We ran DFT-PBEsol on CoAg [R-3m] (no spin) and found that its volume is 13.3 Å³ per atom.
We ran SevenNet-l3i5 (machine-learned potential) on K2Sr8Si3S5 [Fmm2] (at 1.5 GPa) and found that its volume is 28.2 Å³ per atom.
When BiSbTe<sub>3</sub> [Cm] is calculated with PBEsol+D3(BJ), the volume is 30.9 Å³ per atom.
We ran PET-MAD-S 1.6 (machine-learned potential) on TiNbAlC [P-3m1] and found that its volume is 14.2 Å³ per atom.
We ran DFT-r2SCAN on ZrGeSiO6 [P2] and found that its volume is 18.2 Å³ per atom.
We ran DFT-PBEsol on TiV<sub>2</sub>MoN<sub>4</sub> [P3m1] (P3m1 order with 9% unlike pairs) and found that its volume is 9.0 Å³ per atom.
When ZnB4Sn [Pmmm, orthorhombic] (under 16 GPa) is calculated with DFT-PBEsol, the volume is 9.5 Å³ per atom.
When HfSnO4 [Pnc2] is calculated with DFT-PBEsol, the volume is 12.0 Å³ per atom.
We ran PET-OMAD-S (machine-learned potential) on Li<sub>2</sub>MgSi<sub>2</sub>O<sub>6</sub> [R-3] (at 12 GPa) and found that its volume is 8.0 Å³ per atom.
We ran PET-OMat-S (machine-learned potential) on Ti2Mo5CrN8 [P3m1] (+3% biaxial strain in the (0001) plane) and found that its volume is 10.2 Å³ per atom.
We ran MACE-MPA-0 (machine-learned potential) on GaAlAs<sub>2</sub> [P3m1] and found that its volume is 23.6 Å³ per atom.
When AgLiZn2 [Fm-3m] is calculated with DFT-PBEsol, the volume is 14.5 Å³ per atom.
When Fe<sub>6</sub>Co<sub>5</sub>Ni [Pmmm] is calculated with DFT-PBEsol, the volume is 11.0 Å³ per atom.
When TiO<sub>2</sub> (titanium(IV) oxide) [P3<sub>2</sub>21] is calculated with PET-MAD-S 1.6 (machine-learned potential), the volume is 19.7 Å³ per atom. As measured, TiO2 (P42/mnm) has a volume of 10.40 Å³/atom (diffraction).
We ran DFT (LDA) on NaGaSeTe [R3m] and found that its volume is 26.8 Å³ per atom.
We ran revTPSS on Ba2ZrTiO6 [P4/mmm] (+1.5% uniaxial strain along [110]) and found that its volume is 14.0 Å³ per atom.